Simulation summary

Compound; Space group; Functional; Result; lab value
K2BrClF2; C2/m, No. 12; HSE; calculated minimum direct energy gap 4.25 eV; -
ternary skutterudite Rh2Ge3Se3; -; HSE; calculated minimum direct energy gap 1.04 eV; -
NaCaAs; P4/nmm; r²SCAN; calculated minimum direct energy gap 1.50 eV; -
Na2ZrCl6; P21/c; HSE; calculated minimum direct energy gap 4.94 eV; -
Ta2O3Cl4; C2/m, No. 12; HSE; calculated minimum direct energy gap 4.15 eV; -
Li3AlF6; R3; r²SCAN; calculated minimum direct energy gap 9.60 eV; -
B2C2O7; R32, No. 155; HSE; calculated minimum direct energy gap 6.71 eV; -
MgIn2Se4; Fd-3m; HSE; calculated minimum direct energy gap 1.75 eV; -
barium tellurite; R3m, No. 160; HSE; calculated minimum direct energy gap 2.23 eV; BaTeO3 (P21/m): smallest direct gap = 3.8 eV (powder, diffuse reflectance)
Li2YSbS4; C2; r²SCAN; calculated minimum direct energy gap 0.89 eV; -
rubidium borohydride; F-43m, No. 216; HSE; calculated minimum direct energy gap 7.19 eV; -
CaGaSiN3; Cm, No. 8; HSE; "calculated minimum direct energy gap 4.82 eV; ρ_calc 4.14 g/cm^3"; -